Calculated properties

Calculations on Cr6O11 in P-1, #2 with Boltzmann equation in r2SCAN+U (remark: without scattering by electrons or spins) yield a ratio of the best direction's lattice thermal conductivity to the worst's at 300 K by the Boltzmann equation in r2SCAN+U of 1.45, a lattice thermal conductivity in its worst direction at 300 K by the Boltzmann equation in r2SCAN+U of 16.81 W/(m K) and a mean lattice thermal conductivity in r2SCAN+U at 300 K of 20.4 W/(m K).

Calculations on NbV3O8 in Cm, #8 with Boltzmann equation in r2SCAN+U (remark: without scattering by spins) yield a ratio of the best direction's lattice thermal conductivity to the worst's at 300 K by the Boltzmann equation in r2SCAN+U of 1.65, a lattice thermal conductivity in its worst direction at 300 K by the Boltzmann equation in r2SCAN+U of 5.22 W/(m K) and a mean lattice thermal conductivity in r2SCAN+U at 300 K of 6.50 W/(m K).

With Boltzmann equation in r2SCAN+U, we obtain for CuFeO3 in R-3, #148 (remark: without scattering by spins) a ratio of the best direction's lattice thermal conductivity to the worst's at 300 K by the Boltzmann equation in r2SCAN+U of 1.12, a lattice thermal conductivity in its worst direction at 300 K by the Boltzmann equation in r2SCAN+U of 14.63 W/(m K), a mean lattice thermal conductivity at 300 K by the Boltzmann equation in r2SCAN+U of 15.21 W/(m K) and a mean lattice thermal conductivity in r2SCAN+U at 300 K in grains of 20 nm of 5.37 W/(m K).

With Boltzmann equation in r2SCAN+U, we obtain for NiNbO3 in P-1, #2 (remark: without scattering by spins) a ratio of the best direction's lattice thermal conductivity to the worst's at 300 K by the Boltzmann equation in r2SCAN+U of 1.18, a lattice thermal conductivity in its worst direction at 300 K by the Boltzmann equation in r2SCAN+U of 8.87 W/(m K) and a mean lattice thermal conductivity at 300 K by the Boltzmann equation in r2SCAN+U of 9.88 W/(m K).

With Boltzmann equation in r2SCAN+U, we obtain for Mn2VO5 in C2/c, #15 (remark: without scattering by spins) a ratio of the best direction's lattice thermal conductivity to the worst's at 300 K by the Boltzmann equation in r2SCAN+U of 1.84, a lattice thermal conductivity in its worst direction at 300 K by the Boltzmann equation in r2SCAN+U of 2.60 W/(m K) and a mean lattice thermal conductivity in r2SCAN+U at 300 K of 3.57 W/(m K).

With Boltzmann equation in r2SCAN+U, we obtain for Ba2YFe3O8 in P4/mmm (remark: without scattering by spins) a ratio of the best direction's lattice thermal conductivity to the worst's at 300 K by the Boltzmann equation in r2SCAN+U of 2.25, a lattice thermal conductivity in its worst direction at 300 K by the Boltzmann equation in r2SCAN+U of 2.50 W/(m K) and a mean lattice thermal conductivity in r2SCAN+U at 300 K of 4.57 W/(m K).

When CuFeO2 (R-3m) is measured, the thermal conductivity is 6 W/(m K) (304 K). Calculations on delafossite cuprous ferrite with Boltzmann equation in r2SCAN+U (remark: without scattering by spins) yield a ratio of the best direction's lattice thermal conductivity to the worst's at 300 K by the Boltzmann equation in r2SCAN+U of 1.92, a lattice thermal conductivity in its worst direction at 300 K by the Boltzmann equation in r2SCAN+U of 17.15 W/(m K), a mean lattice thermal conductivity at 300 K by the Boltzmann equation in r2SCAN+U of 22.39 W/(m K) and a mean lattice thermal conductivity in r2SCAN+U at 300 K in grains of 20 nm of 6.82 W/(m K).

Calculations on gamma-copper pyrovanadate with Boltzmann equation in r2SCAN+U (remark: without scattering by spins) yield a ratio of the best direction's lattice thermal conductivity to the worst's at 300 K by the Boltzmann equation in r2SCAN+U of 1.69, a lattice thermal conductivity in its worst direction at 300 K by the Boltzmann equation in r2SCAN+U of 2.22 W/(m K) and a mean lattice thermal conductivity in r2SCAN+U at 300 K of 2.77 W/(m K).

Calculations on YCr(BO3)2 in R-3, #148 with Boltzmann equation in r2SCAN+U (remark: without scattering by spins) yield a ratio of the best direction's lattice thermal conductivity to the worst's at 300 K by the Boltzmann equation in r2SCAN+U of 1.21, a lattice thermal conductivity in its worst direction at 300 K by the Boltzmann equation in r2SCAN+U of 10.69 W/(m K), a mean lattice thermal conductivity at 300 K by the Boltzmann equation in r2SCAN+U of 12.22 W/(m K) and a mean lattice thermal conductivity in r2SCAN+U at 300 K in grains of 20 nm of 4.49 W/(m K).

With Boltzmann equation in r2SCAN+U, we obtain for nickel arsenate in Cmce, #64 (remark: without scattering by spins) a ratio of the best direction's lattice thermal conductivity to the worst's at 300 K by the Boltzmann equation in r2SCAN+U of 1.28, a lattice thermal conductivity in its worst direction at 300 K by the Boltzmann equation in r2SCAN+U of 13.02 W/(m K) and a mean lattice thermal conductivity in r2SCAN+U at 300 K of 14.8 W/(m K).

Calculations on chromium(II) phosphate in P2_1/c, #14 with Boltzmann equation in r2SCAN+U (remark: without scattering by spins) yield a ratio of the best direction's lattice thermal conductivity to the worst's at 300 K by the Boltzmann equation in r2SCAN+U of 1.38, a lattice thermal conductivity in its worst direction at 300 K by the Boltzmann equation in r2SCAN+U of 5.35 W/(m K) and a mean lattice thermal conductivity in r2SCAN+U at 300 K of 6.03 W/(m K).

Calculations on ZnMnTi2O6 in R3, #146 with Boltzmann equation in r2SCAN+U (remark: without scattering by spins) yield a ratio of the best direction's lattice thermal conductivity to the worst's at 300 K by the Boltzmann equation in r2SCAN+U of 1.24, a lattice thermal conductivity in its worst direction at 300 K by the Boltzmann equation in r2SCAN+U of 5.05 W/(m K), a mean lattice thermal conductivity at 300 K by the Boltzmann equation in r2SCAN+U of 5.86 W/(m K) and a mean lattice thermal conductivity in r2SCAN+U at 300 K in grains of 50 nm of 3.4 W/(m K).

With Boltzmann equation in r2SCAN+U, we obtain for trirutile LiFe2F6 in P4_2nm, #102 (remark: without scattering by spins) a ratio of the best direction's lattice thermal conductivity to the worst's at 300 K by the Boltzmann equation in r2SCAN+U of 1.30, a lattice thermal conductivity in its worst direction at 300 K by the Boltzmann equation in r2SCAN+U of 2.75 W/(m K) and a mean lattice thermal conductivity in r2SCAN+U at 300 K of 3.31 W/(m K).

Calculations on Mg3VO4 in P2/c, #13 with Boltzmann equation in r2SCAN+U (remark: without scattering by spins) yield a ratio of the best direction's lattice thermal conductivity to the worst's at 300 K by the Boltzmann equation in r2SCAN+U of 1.34, a lattice thermal conductivity in r2SCAN+U at 300 K in the worst direction of 19.6 W/(m K) and a mean lattice thermal conductivity at 300 K by the Boltzmann equation in r2SCAN+U of 23.22 W/(m K).

Calculations on tetragonal strontium nickel molybdate with Boltzmann equation in r2SCAN+U (remark: without scattering by spins) yield a ratio of the best direction's lattice thermal conductivity to the worst's at 300 K by the Boltzmann equation in r2SCAN+U of 1.16, a lattice thermal conductivity in r2SCAN+U at 300 K in the worst direction of 2.43 W/(m K) and a mean lattice thermal conductivity at 300 K by the Boltzmann equation in r2SCAN+U of 2.56 W/(m K).

With Boltzmann equation in r2SCAN+U, we obtain for double perovskite strontium copper tellurate (remark: without scattering by spins) a ratio of the best direction's lattice thermal conductivity to the worst's at 300 K by the Boltzmann equation in r2SCAN+U of 1.27, a lattice thermal conductivity in its worst direction at 300 K by the Boltzmann equation in r2SCAN+U of 2.44 W/(m K) and a mean lattice thermal conductivity in r2SCAN+U at 300 K of 2.88 W/(m K).

Calculations on Mg2FeTa2O8 in C2/c with Boltzmann equation in r2SCAN+U (remark: without scattering by spins) yield a ratio of the best direction's lattice thermal conductivity to the worst's at 300 K by the Boltzmann equation in r2SCAN+U of 1.52, a lattice thermal conductivity in its worst direction at 300 K by the Boltzmann equation in r2SCAN+U of 3.66 W/(m K) and a mean lattice thermal conductivity in r2SCAN+U at 300 K of 4.53 W/(m K).

With Boltzmann equation in r2SCAN+U, we obtain for NiMn2Ti3(PO4)6 in R3 (remark: without scattering by spins) a ratio of the best direction's lattice thermal conductivity to the worst's at 300 K by the Boltzmann equation in r2SCAN+U of 1.15, a lattice thermal conductivity in its worst direction at 300 K by the Boltzmann equation in r2SCAN+U of 2.12 W/(m K) and a mean lattice thermal conductivity in r2SCAN+U at 300 K of 2.33 W/(m K).

Calculations on nickel tungstate in P2/c, #13 with Boltzmann equation in r2SCAN+U (remark: without scattering by spins) yield a ratio of the best direction's lattice thermal conductivity to the worst's at 300 K by the Boltzmann equation in r2SCAN+U of 1.79, a lattice thermal conductivity in its worst direction at 300 K by the Boltzmann equation in r2SCAN+U of 6.89 W/(m K) and a mean lattice thermal conductivity in r2SCAN+U at 300 K of 9.20 W/(m K).

In the lab, NiO (Fm-3m) shows a thermal conductivity of 20 W/(m K) (ceramic, 300 K, 11.5% porosity). With Boltzmann equation in r2SCAN+U, we obtain for cubic nickel oxide (remark: without scattering by spins) a ratio of the best direction's lattice thermal conductivity to the worst's at 300 K by the Boltzmann equation in r2SCAN+U of 1.00, a lattice thermal conductivity in r2SCAN+U at 300 K in the worst direction of 41.9 W/(m K) and a mean lattice thermal conductivity at 300 K by the Boltzmann equation in r2SCAN+U of 41.94 W/(m K).

Experimentally, ZnFe2O4 (Fd-3m) has a thermal conductivity of 6.28 W/(m K) (normal spinel, 298 K, approximate value). With Boltzmann equation in r2SCAN+U, we obtain for franklinite (zinc ferrite) (remark: without scattering by spins) a ratio of the best direction's lattice thermal conductivity to the worst's at 300 K by the Boltzmann equation in r2SCAN+U of 1.00, a lattice thermal conductivity in its worst direction at 300 K by the Boltzmann equation in r2SCAN+U of 19.81 W/(m K) and a mean lattice thermal conductivity in r2SCAN+U at 300 K of 19.8 W/(m K).

With Boltzmann equation in r2SCAN+U, we obtain for cobalt dioxide in C2/m, #12 (remark: without scattering by spins) a ratio of the best direction's lattice thermal conductivity to the worst's at 300 K by the Boltzmann equation in r2SCAN+U of 4.48, a lattice thermal conductivity in its worst direction at 300 K by the Boltzmann equation in r2SCAN+U of 26.13 W/(m K) and a mean lattice thermal conductivity at 300 K by the Boltzmann equation in r2SCAN+U of 58.44 W/(m K).

With Boltzmann equation in r2SCAN+U, we obtain for nickel sulfate in Cmcm, #63 (remark: without scattering by spins) a ratio of the best direction's lattice thermal conductivity to the worst's at 300 K by the Boltzmann equation in r2SCAN+U of 1.40, a lattice thermal conductivity in its worst direction at 300 K by the Boltzmann equation in r2SCAN+U of 9.43 W/(m K) and a mean lattice thermal conductivity at 300 K by the Boltzmann equation in r2SCAN+U of 10.71 W/(m K).

With Boltzmann equation in r2SCAN+U, we obtain for molybdenum(III) oxide in R-3c, #167 (remark: without scattering by spins) a ratio of the best direction's lattice thermal conductivity to the worst's at 300 K by the Boltzmann equation in r2SCAN+U of 1.66, a lattice thermal conductivity in its worst direction at 300 K by the Boltzmann equation in r2SCAN+U of 23.68 W/(m K) and a mean lattice thermal conductivity in r2SCAN+U at 300 K of 28.9 W/(m K).

Calculations on Ba4Mn3O10 in Cmce with Boltzmann equation in r2SCAN+U (remark: without scattering by spins) yield a ratio of the best direction's lattice thermal conductivity to the worst's at 300 K by the Boltzmann equation in r2SCAN+U of 1.69, a lattice thermal conductivity in r2SCAN+U at 300 K in the worst direction of 2.27 W/(m K) and a mean lattice thermal conductivity at 300 K by the Boltzmann equation in r2SCAN+U of 3.00 W/(m K).

With Boltzmann equation in r2SCAN+U, we obtain for MnAs2O6 in P-31m (remark: without scattering by spins) a ratio of the best direction's lattice thermal conductivity to the worst's at 300 K by the Boltzmann equation in r2SCAN+U of 2.74, a lattice thermal conductivity in its worst direction at 300 K by the Boltzmann equation in r2SCAN+U of 6.67 W/(m K) and a mean lattice thermal conductivity in r2SCAN+U at 300 K of 14.4 W/(m K).

With Boltzmann equation in r2SCAN+U, we obtain for Li5Cu6(P2O7)4 in P-1, #2 (remark: without scattering by electrons or spins; metallic, and in good metals electrons carry most of the heat; the lattice part leaves out scattering by electrons, so may be too high) a ratio of the best direction's lattice thermal conductivity to the worst's at 300 K by the Boltzmann equation in r2SCAN+U of 1.66, a lattice thermal conductivity in its worst direction at 300 K by the Boltzmann equation in r2SCAN+U of 1.04 W/(m K) and a mean lattice thermal conductivity in r2SCAN+U at 300 K of 1.49 W/(m K).

Measurements on GdVO4 (I41/amd) find a thermal conductivity of 9.9 W/(m K) (zircon, single crystal, along a, 300 K, undoped). With Boltzmann equation in r2SCAN+U, we obtain for GdVO4 in I41/amd (remark: without scattering by spins) a ratio of the best direction's lattice thermal conductivity to the worst's at 300 K by the Boltzmann equation in r2SCAN+U of 1.24, a lattice thermal conductivity in its worst direction at 300 K by the Boltzmann equation in r2SCAN+U of 7.48 W/(m K) and a mean lattice thermal conductivity in r2SCAN+U at 300 K of 8.08 W/(m K).

Calculations on triclinic nickel metavanadate with Boltzmann equation in r2SCAN+U (remark: without scattering by spins) yield a ratio of the best direction's lattice thermal conductivity to the worst's at 300 K by the Boltzmann equation in r2SCAN+U of 1.47, a lattice thermal conductivity in its worst direction at 300 K by the Boltzmann equation in r2SCAN+U of 4.67 W/(m K), a mean lattice thermal conductivity at 300 K by the Boltzmann equation in r2SCAN+U of 5.82 W/(m K) and a mean lattice thermal conductivity in r2SCAN+U at 300 K in grains of 20 nm of 2.79 W/(m K).

With Boltzmann equation in r2SCAN+U, we obtain for HfV2O6 in C2/m, #12 (remark: without scattering by spins) a ratio of the best direction's lattice thermal conductivity to the worst's at 300 K by the Boltzmann equation in r2SCAN+U of 1.91, a lattice thermal conductivity in its worst direction at 300 K by the Boltzmann equation in r2SCAN+U of 4.64 W/(m K), a mean lattice thermal conductivity at 300 K by the Boltzmann equation in r2SCAN+U of 6.98 W/(m K) and a mean lattice thermal conductivity in r2SCAN+U at 300 K in grains of 50 nm of 4.0 W/(m K).

With Boltzmann equation in r2SCAN+U, we obtain for CaCoZr(PO4)3 in R3c, #161 (remark: without scattering by spins) a ratio of the best direction's lattice thermal conductivity to the worst's at 300 K by the Boltzmann equation in r2SCAN+U of 1.20, a lattice thermal conductivity in its worst direction at 300 K by the Boltzmann equation in r2SCAN+U of 1.30 W/(m K) and a mean lattice thermal conductivity in r2SCAN+U at 300 K of 1.47 W/(m K).

With Boltzmann equation in r2SCAN+U, we obtain for Li4AlCr3O8 in P2/m, #10 (remark: without scattering by spins) a ratio of the best direction's lattice thermal conductivity to the worst's at 300 K by the Boltzmann equation in r2SCAN+U of 2.22, a lattice thermal conductivity in r2SCAN+U at 300 K in the worst direction of 6.60 W/(m K) and a mean lattice thermal conductivity at 300 K by the Boltzmann equation in r2SCAN+U of 11.69 W/(m K).